Calculated properties

MoNi10B3 (Fm-3m), (100) surface, no spin by r2SCAN -> E_surf 2.6 J/m2
Mo2Zr34O37 (#38) by r2SCAN (remark: the magnetic order is undecided) -> magnetization M 0.0 μ_B/atom
CuBa10B5N12 (#84) by r2SCAN+rVV10, harmonic -> min ω_opt(Γ) (r2SCAN, < 0 if imaginary) -17 cm^-1, ω_max(Γ) (r2SCAN, no LO-TO splitting) 1699 cm^-1, lowest wavenumber of the cell-doubling phonons calculated with r2SCAN (negative if imaginary) -6 cm^-1, largest-magnitude imaginary frequency in the r2SCAN phonon spectrum (shown as negative, 0 if none) -17 cm^-1, max. phonon freq. (r2SCAN) 1699 cm^-1
GaPtKSe4 (#62) by r2SCAN+rVV10 -> bulk modulus K 35 GPa
Rh5La6 (#162) by LDA -> mass density 8.09 g/cm3, energy above the convex hull of competing phases 11 meV atom⁻¹, density of states at the Fermi level 0.43 per eV per atom
AlNbTe (P4/nmm) by r2SCAN -> E_form -0.4 eV/atom
Li4NiSn4O12 (Pc) by r2SCAN -> magnetization M 0.0 μ_B/atom
BeSiAs2 (#26) by r2SCAN -> mass density 4.10 g/cm3, energy above the convex hull of competing phases 16 meV atom⁻¹, E_coh per atom 3.82 eV/atom
Ca3Ba2Rb2H12 (#148) by r2SCAN -> mass density 2.89 g/cm3, energy above the convex hull of competing phases 40 meV atom⁻¹, E_coh per atom 2.63 eV/atom
Nb6K2P3S6 (#26) by r2SCAN -> E_form -1.3 eV/atom
Co5Ta2Si2O14 (P-1) by r2SCAN+U+rVV10 -> exfoliation energy 17.6 meV/Å²
cubic dicopper selenide, (110) face by r2SCAN (remark: perhaps lowered by a distortion) -> E_surf 0.0 J/m2
Al3F11 (P21/c) by HSE06 -> theoretical bandgap 7.0 eV
Ta7Hf9N24 (#148) by r2SCAN -> rigidity modulus 118 GPa, Young's modulus of elasticity 307 GPa
MgPt2Si (P63/mmc), (10-11) surface by r2SCAN -> E_surf 1.4 J/m2
Zn3K2H8 (#7) by HSE06 -> theoretical bandgap 5.0 eV
half-Heusler NiMgSb, (110) face by r2SCAN (remark: on (110), nearest to Ni) -> E_a(H2(g) dissociative adsorption, r2SCAN) 0.04 eV, r2SCAN energy of H2 fragments coadsorbed on neighboring sites -0.54 eV
TaSc6Te7I7 (#155) by r2SCAN+D4 -> sliding energy barrier 0.12 meV/Å², energy barrier for interlayer sliding at the more resistant gap if two exist 0.35 meV/Å²
Ti3Pt (Pm-3n), double counting: fixed, kelvin: 600 by r2SCAN+DMFT at 600 K with a fixed double counting, paramagnetic -> charge gap of the paramagnetic DMFT solution 0.0 eV, DMFT mass enhancement 1.20 [measured: Ti3Pt (Pm-3n): band gap = 0 eV (a metal, no gap)]
Ba5Ge3O (P4/ncc), (100) surface by r2SCAN+rVV10 -> work function 1.9 eV
Sr2CO4 (Pnma) by HSE06 -> theoretical E_g^dir 7.22 eV
ordered In1.5Al0.5O3 (#148) by HSE06 -> theoretical E_g^dir 3.53 eV, theoretical electronic band gap E_g with SOC included 3.38 eV, mass density 6.60 g/cm3, energy above the convex hull of competing phases 26 meV atom⁻¹
1T-chromium ditelluride by r2SCAN+D4 (remark: the magnetic order is undecided) -> magnetization M 0.9 μ_B/atom [measured: saturation moment per atom = 0.7 μB (magnetisation)]
Ca5Al4Ge4V2O24 (#5), spin-paired calculation by HSE06 -> E_form -2.6 eV/atom